Computed values

With PW91, we obtain for CdZnSe2 in P3m1 (at 4 GPa) a calculated band gap of 0.91 eV. In the lab, CdZnSe2 (alloy, F-43m) at ambient pressure shows a band gap of 2.1 eV (experimental value quoted from Adachi's 2009 compilation).

Calculations on monoclinic NaOH (uniaxial strain ∥ [001]: +0.8%) with HSE06@PBE yield a calculated band gap of 4.56 eV.

With PET-OMat-S (machine-learned potential), we obtain for cubic NbNi4Sn in No. 216 a lowest optical phonon at the zone centre (negative if imaginary) of -42.49 cm⁻¹.

Calculations on trigonal Mg3Si2GeAs6 in No. 157 with GGA-PBEsol yield a density of states within about 0.4 eV of the Fermi level of 0.306 states/eV per atom.

Calculations on VCuCl2F in C2/m with WC+U yield a largest spin moment on one atom of 2.322 μB.

With MACE-MPA-0 (machine-learned potential), we obtain for Li2NbBiO6 in R3 a lowest optical phonon at the zone centre (negative if imaginary) of 101.7 cm⁻¹.

Calculations on orthorhombic NbW2Mo in No. 35 (biaxial ε∥ = -2%, (010) plane) with GGA-PBEsol yield a volume of 15.6 Å³ per atom.

Calculations on orthorhombic HfTi2ZrSi4 in No. 47 with r²SCAN yield a density of 6.178 g/cm³, a mean distance to the nearest neighbour of 2.695 Å, a lattice constant a of 3.775 Å, a lattice constant b of 4.405 Å, a lattice constant c of 7.723 Å and a mean distance from the Zr site to its 12 nearest neighbours of 2.850 Å.